How well do first-principles methods describe LiBeSb (P63mc)?

Volume
- calculated, PET-OMat-S (machine-learned potential): 17.03 Å³/atom
- calculated, r2SCAN: 16.93 Å³/atom
- calculated, PET-MAD-S 1.6 (machine-learned potential): 16.85 Å³/atom
- calculated, AFQMC on the volume (with the RPA's size correction and r2SCAN's curve): 16.61 Å³/atom
- calculated, HSE06: 16.66 Å³/atom
- calculated, HSEsol: 16.4 Å³/atom
- calculated, PW91: 17.01 Å³/atom
- calculated, r2SCAN+rVV10: 16.78 Å³/atom
- calculated, PBE: 16.96 Å³/atom
- calculated, PET-OMAD-S (machine-learned potential): 16.48 Å³/atom
- calculated, PBEsol: 16.57 Å³/atom
- calculated, PBEsol+D3(BJ): 15.63 Å³/atom
- calculated, WC: 16.69 Å³/atom
- calculated, PET-OMat-S+D3(BJ) (machine-learned potential): 16.08 Å³/atom
- experiment: 16.78 Å³/atom (diffraction)

Lattice constant c
- calculated, r2SCAN: 6.771 Å
- calculated, PBEsol: 6.701 Å
- experiment: 6.739 Å (diffraction)
- experiment: 6.74 Å (experimental value quoted from the ICSD)

Lattice constant a
- calculated, PBEsol: 4.138 Å
- calculated, r2SCAN: 4.167 Å
- experiment: 4.154 Å (diffraction)